Computed values

hybrid DFT (HSE06) predicts that Sr₅Sb₂O₂ in Ima2 has a calculated least direct gap of 2.04 eV. DFT (r2SCAN) gives CaBi₄O₉ in P2/c a calculated least direct gap of 1.63 eV. hybrid DFT (HSE06) gives rock salt tin telluride a calculated least direct gap of 0.20 eV. As measured, it has a band gap of 0.18 eV (rock salt). hybrid DFT (HSE06) gives trigonal iron thiogallate a calculated least direct gap of 1.89 eV. hybrid DFT (HSE06) gives minrecordite CaZn(CO₃)₂ a calculated least direct gap of 7.11 eV. r²SCANh predicts that gahnite (zinc aluminate) has a calculated least direct gap of 5.79 eV, a density of 4.65 g/cm³ and an energy above competing phases of -67 meV/atom. In the lab, it shows a density of 4.62 g/cm³ (gahnite, 298 K). HSE06+D3 gives K₃DyAs₂S₈ in C2/c (remark: 4f levels left out) a calculated least direct gap of 2.89 eV. hybrid DFT (HSE06) gives AlSiCN in P3m1 a calculated least direct gap of 5.38 eV. hybrid DFT (HSE06) gives ordered Mg₀.₅Cd₀.₅Se₀.₅S₀.₅ in P3m1 a calculated least direct gap of 2.39 eV. hybrid DFT (HSE06) gives RuAs₄ in C2/m a calculated least direct gap of 0.35 eV. r²SCANh predicts that Ga₂BAs₃O₁₂ in P6₃/m has a calculated least direct gap of 5.08 eV, a density of 4.35 g/cm³ and an energy above competing phases of 15 meV/atom. hybrid DFT (HSE06) gives Pb₂PtO₆ in Pnnm a calculated least direct gap of 0.96 eV. hybrid DFT (HSE06) predicts that silicon monoselenide (SiSe) in Cmc2₁ has a calculated least direct gap of 1.14 eV. hybrid DFT (HSE06) gives fluorite-type radium fluoride a calculated least direct gap of 8.08 eV. hybrid DFT (HSE06) predicts that ordered Ge₀.₅Si₀.₅O₂ in I4̄ has a calculated least direct gap of 6.87 eV and a calculated band gap with spin-orbit coupling of 6.80 eV. hybrid DFT (HSE06) gives Ti₃SnO₈ in P2 a calculated least direct gap of 4.22 eV, a calculated band gap with spin-orbit coupling of 4.06 eV, a density of 5.12 g/cm³ and an energy above competing phases of 40 meV/atom. hybrid DFT (HSE06) gives BaGe2O5 in C2/c a calculated least direct gap of 4.98 eV. hybrid DFT (HSE06) predicts that Cs₂Zn₃S₄ in Ibam has a calculated least direct gap of 3.99 eV and a calculated band gap with spin-orbit coupling of 3.95 eV. hybrid DFT (HSE06) predicts that Nb3Sb2Te5 in I-43m has a calculated least direct gap of 1.49 eV. r²SCANh gives ZnGaPS in R3m a calculated least direct gap of 2.63 eV, a calculated band gap with spin-orbit coupling of 2.59 eV, a density of 4.12 g/cm³ and an energy above competing phases of 23 meV/atom. hybrid DFT (HSE06) gives BaAg2GeS4 in P3121 a calculated least direct gap of 2.53 eV. r²SCANh predicts that Ag₂HgGeSe₃S in Cm has a calculated least direct gap of 0.73 eV, a calculated band gap with spin-orbit coupling of 0.68 eV, a density of 6.17 g/cm³ and an energy above competing phases of 12 meV/atom. hybrid DFT (HSE06) predicts that MgBe₂P₂ in P3̄m1 has a calculated least direct gap of 3.50 eV. hybrid DFT (HSE06) predicts that nickel tellurite (NiTeO₃) in Pnma has a calculated least direct gap of 3.83 eV, a density of 6.68 g/cm³ and an energy above competing phases of 58 meV/atom. r²SCAN0 gives MgAl2O4 spinel in Fd-3m a calculated least direct gap of 8.64 eV, a density of 3.65 g/cm³ and an energy above competing phases of -40 meV/atom. When it is measured, the density is 3.55 g/cm³ (spinel). hybrid DFT (HSE06) predicts that zinc orthostannate (Zn₂SnO₄) in Pnma has a calculated least direct gap of 2.91 eV, a density of 5.04 g/cm³ and an energy above competing phases of 167 meV/atom. Experimentally, Zn2SnO4 (spinel, Fd-3m) has a density of 6.393 g/cm³ (X-ray density). hybrid DFT (HSE06) predicts that Ga₂GeTe in I4̄2d has a calculated least direct gap of 1.13 eV. hybrid DFT (HSE06) predicts that Ag₂CdGeSe₃S in Cm has a calculated least direct gap of 1.06 eV. r²SCANh predicts that LaCrSbO₆ in Cc has a calculated least direct gap of 2.18 eV, a density of 5.70 g/cm³ and an energy above competing phases of 23 meV/atom. hybrid DFT (HSE06) gives ordered ZnSe₀.₂₅S₀.₇₅ in R3m a calculated least direct gap of 2.72 eV. HSE06+D3 predicts that lead bismuth oxybromide (PbBiO₂Br) in I4mm has a calculated least direct gap of 2.88 eV, a calculated band gap with spin-orbit coupling of 2.32 eV, a density of 8.98 g/cm³ and an energy above competing phases of 12 meV/atom. When PbBiO2Br (I4/mmm) is measured, the band gap is 2.47 eV. When PbBiO2Br (anti-ThCr2Si2 type) is measured, the band gap is 2.47 eV. hybrid DFT (HSE06) gives wurtzite gallium antimonide in P6₃mc a calculated least direct gap of 0.71 eV. In experiments on GaSb (P63mc), the band gap is 0.84 eV (nanostructure, monochromated valence EELS onset).